DFT results

[DFT-r2SCAN] TlBrF (space group Pm, No. 6): density = 6.53 g/cc, decomposition energy (negative if stable) = 27 meV/atom, cohesion energy = 2.79 eV/atom
[Boltzmann equation in r²SCAN+U+rVV10, with Mg's mass set to 58.7] MgSO4 (space group Cmcm, No. 63), temperature: 300, mass of: Mg, mass: 58.7: κL along the highest-κL direction with one element's mass modified (BTE, r²SCAN+U, 300 K) = 10.50 W m-1 K-1, lattice thermal conductivity along the least conductive direction at 300 K (BTE, r2SCAN+U, atomic mass of one element modified) = 6.76 W m-1 K-1, r²SCAN+U Boltzmann-transport phonon thermal conductivity anisotropy factor (maximum/minimum) at 300 K with one element's atomic mass altered = 1.55, isotopically pure κ_lat at 300 K (orientational average, phonon BTE, r²SCAN+U, mass substitution on one element) = 8.28 W m-1 K-1, mean phonon Γ/ω at 300 K (r2SCAN+U BTE, atomic mass of one species altered) = 1.47 %, interband tunnelling share of the lattice thermal conductivity at 300 K (Boltzmann equation, r²SCAN+U, modified mass for one element) = 3.22 %
[DFT-r2SCAN] jadeite (NaAlSi2O6) (space group C2/c): magnetic moment = 0.00 μB/atom
[DFT-r2SCAN] A15 W3Si (space group Pm-3n): ΔHf = -0.05 eV/atom
[an independent-particle absorption spectrum (r²SCAN, shifted to HSE06's gap)] Rb3BiO3 (space group P213, No. 198): computed blueshift of the optical absorption onset from the electronic band gap = 0.00 eV, birefringence at 589 nm = 0.000, index of refraction n for 589 nm light = 1.84
[strained cells' levels (r²SCAN, without spin-orbit coupling)] Tl2GeSe3 (space group P-1, No. 2): CBM deformation potential E_def = 0.9 eV
[DFT-r2SCAN] BaCd(CO3)2 (space group R-3, No. 148), (10-14) facet: valence band maximum below the vacuum level = 5.88 eV
[DFT-r2SCAN] Sr2FeTaO6 (space group P21/c, No. 14), (110) facet: specific surface energy = 1.28 J m-2
[DFT-HSE06] Ag4O3 (space group I41/amd, No. 141): magnetic moment = 0.00 μB/atom
[DFT-r2SCAN] BaMg2Sb2O8 (space group R-3, No. 148): ion-clamped dielectric constant (r²SCAN) = 3.34
[strained cells' levels (r²SCAN, without spin-orbit coupling)] LiGaTeS (space group Pna21), temperature: 600, bands: hse06, carriers: electrons, doping: 19: CBM deformation potential E_def = 1.3 eV
[r²SCAN+rVV10] LiI (space group P63/mmc, No. 194): atomic volume = 26.4 Å³ per atom; vs lab value: LiI (Fm-3m): volume = 27.00 Å³/atom (diffraction)
[r²SCAN+U] MnFeO3 (space group Ibca, No. 73): ΔHf = -1.84 eV/atom
[DFT-r2SCAN] olivine-type NaTmGeO4 (remark: 4f moments left out): magnetic moment = 0.00 μB/atom
[DFT-r2SCAN] CoIn8 (space group I422, No. 97): ΔHf = 0.04 eV/atom
[DFT-r2SCAN] Ti11O14 (space group C2/m), (10-1) surface: specific surface energy = 1.11 J m-2